Ba₃Ca₂N₆Si₂ (C2/c, monoclinic) by r²SCAN -> largest principal value of the r2SCAN BTE lattice thermal conductivity tensor at 300 K 2.91 W m-1 K-1
Mg3N2 (Ia-3) by r²SCAN -> largest principal value of the r2SCAN BTE lattice thermal conductivity tensor at 300 K 14.47 W m-1 K-1
As₂BaNb₂O₁₁ (R3̄c, rhombohedral), temperature: 100 by Boltzmann equation in r2SCAN -> BTE-calculated mean phonon thermal conductivity κph at 100 K using the r²SCAN functional 2.41 W m-1 K-1, minimum over directions of the lattice thermal conductivity κl at 100 K from r2SCAN Boltzmann transport 2.01 W m-1 K-1, highest-to-lowest directional ratio of lattice thermal conductivity κl at 100 K obtained by solving the BTE with r2SCAN force constants 1.30, mean phonon Γ/ω at 100 K (r2SCAN BTE) 1.68 %, wave-like tunneling fraction of the lattice thermal conductivity at 100 K from the Boltzmann transport equation with r2SCAN 9.34 %
Ta₂O₅ (tantalum pentoxide) (C2, monoclinic) by r2SCAN with the gap of HSE06, with independent particles -> largest principal static electronic refractive index n(0) 2.41, single-oscillator energy E0 8.2 eV
Ga₂S₂Te (I4₁md, tetragonal) by BSE on r2SCAN -> S K-edge linear dichroism 0.09 Mb, BSE depth of the lowest-energy S K-edge XAS peak below the CBM 0.8 eV
MgOSc₂ (R3̄m, rhombohedral) by phonons alone in r2SCAN, at 300 K -> electron MFP at 300 K from r²SCAN 4.6 nm
Zn4OS3 (P-43m), (221) surface by r²SCAN -> surface energy 0.70 J/m^2
CrTi3Te6 (C2/m) by r²SCAN -> largest site-resolved magnetic moment 3.66 μ_B, magnetization 0.02 T, Fermi-level spin polarization magnitude 20 %, energy of the lowest non-ferromagnetic order relative to the ferromagnetic state -17 meV per magnetic atom
Y6WO12 (R-3) by Boltzmann equation in r2SCAN -> wave-like tunneling fraction of the lattice thermal conductivity at 300 K from the Boltzmann transport equation with r2SCAN 11.86 %, highest-to-lowest directional ratio of lattice thermal conductivity κl at 300 K obtained by solving the BTE with r2SCAN force constants 1.33, minimum over directions of the lattice thermal conductivity κl at 300 K from r2SCAN Boltzmann transport 4.06 W m-1 K-1, mean phonon Γ/ω at 300 K (r2SCAN BTE) 2.47 %, BTE-calculated mean phonon thermal conductivity κph at 300 K using the r²SCAN functional 4.51 W m-1 K-1
NaTe₆Zr₃ (P3̄m1, trigonal) by r²SCAN -> calculated bandgap energy 0.00 eV
Bi₂Ga₄GeSe (I4̄2m, tetragonal) by r2SCAN+rVV10 -> phonon mean free path at 50% cumulative lattice thermal conductivity at 300 K (BTE, r2SCAN) 86.5 nm, four-phonon contribution to the total scattering rate of heat-carrying phonons at 300 K (BTE, r2SCAN) 13.9 %
Rb5AgI4 (I4/mmm) by perturbation theory (r2SCAN) -> ion-clamped dielectric constant passed to AMSET 3.1
Nb₄O₁₀Sr (P1, triclinic) by r²SCAN -> heat of formation -2.87 eV/atom
CsH₄N₂O₂P (P4₃2₁2, tetragonal) by r²SCAN (remark: with a line 80% as strong at 754 cm⁻¹) -> wavenumber of the most intense Raman band in the 700–1400 cm⁻¹ region 1058 cm^-1
Dy₅Sb₂ (151) (Cmcm, orthorhombic) by r2SCAN+rVV10 -> E_vac − EF 3.42 eV
CoO₈Ta₂Zn₂ (C2/c, monoclinic) by r²SCAN -> phonon mean free path at 50% cumulative lattice thermal conductivity at 300 K (BTE, r2SCAN) 41.9 nm, four-phonon contribution to the total scattering rate of heat-carrying phonons at 300 K (BTE, r2SCAN) 7.7 %
AsBaFZn (P4/nmm, tetragonal) by HSE06 -> total magnetic moment per atom 0.00 Bohr magnetons per atom
ordered Hg₀.₂₅Zn₀.₇₅Te (Pmn2₁, orthorhombic) by r²SCAN -> compression modulus 47 GPa
H₅MnRb₃ (I4/mcm, tetragonal) by r²SCAN -> volume per atom 20.9 Å^3/atom
beta-manganese dioxide by r2SCAN+U -> heat of formation -1.84 eV/atom; vs observed: formation enthalpy = -520 kJ/mol (298 K, Kubaschewski thermochemical tables)
Sn₂Te₅ (R3̄m, rhombohedral) by Meep, on r2SCAN -> polarization extinction ratio (PER) of the wire grid at 365 nm 20.5 dB, transmission of the wire grid at 365 nm 69 %
AsNiSc₂ (P2₁/m, monoclinic) by PBEsol -> volume per atom 17.2 Å^3/atom
IPr₃S₈Si₂ (100) (C2/c, monoclinic) by r2SCAN+rVV10 -> surface energy 0.57 J/m^2
LuPt₂Si₂ (112) (I4/mmm, tetragonal) by r²SCAN -> E_vac − EF 4.53 eV
BaCu₂O₁₀PtSr₂Y₂ (C2/m, monoclinic), temperature: 300, grain: 50 by Boltzmann equation in r2SCAN+U -> average phonon linewidth-to-frequency ratio at 300 K from the Boltzmann transport equation with r2SCAN+U 6.20 %, proportion of κ_lat due to intermode phonon tunnelling at 300 K (Boltzmann transport, r²SCAN+U) 33.04 %
CNZr₄ (Imma, orthorhombic) by r²SCAN -> calculated density 6.43 g/cm³, formation energy ΔEcp relative to the most competing phases 42 meV atom⁻¹, cohesive energy 6.89 eV/atom, DOS at the Fermi level 0.41 per eV per atom
BaSrTi₂O₆ (BST50) (P4/mmm, tetragonal) by r2SCANh, of the electrons alone, at long wavelengths -> linear birefringence 0.002, RI 2.328; vs observed: Ba0.5Sr0.5TiO3 (alloy, Pm-3m): refractive index = 2.45 (film, at 470 nm, 298 K)
O₄SnV (Cmmm, orthorhombic), gap: HSE06, wavelength: 225, period: 100, width: 30, height: 150 by Meep, on r2SCAN+U with the gap of HSE06 -> polarization extinction ratio (PER) of the wire grid at 225 nm 32.9 dB, transmission of the wire grid at 225 nm 39 %
Bi₆Ca₄O₁₃ (100) (Amm2, orthorhombic) by r2SCAN+rVV10 -> surface energy 0.66 J/m^2
MgSeTeZn (R3m, rhombohedral) by Boltzmann equation in r2SCAN -> wave-like tunneling fraction of the lattice thermal conductivity at 300 K from the Boltzmann transport equation with r2SCAN 0.44 %, highest-to-lowest directional ratio of lattice thermal conductivity κl at 300 K obtained by solving the BTE with r2SCAN force constants 1.33, minimum over directions of the lattice thermal conductivity κl at 300 K from r2SCAN Boltzmann transport 11.43 W m-1 K-1, mean phonon Γ/ω at 300 K (r2SCAN BTE) 0.80 %, BTE-calculated mean phonon thermal conductivity κph at 300 K using the r²SCAN functional 13.95 W m-1 K-1
Pt₅Sn (C2/m, monoclinic), non-spin-polarized by r²SCAN -> calculated density 18.95 g/cm³, cohesive energy 5.50 eV/atom, DOS at the Fermi level 0.633 per eV per atom
Ba₂GeIn₇ (P4̄m2, tetragonal) by phonons alone in PBEsol, at 300 K -> electron mean free path at 300 K 7.7 nm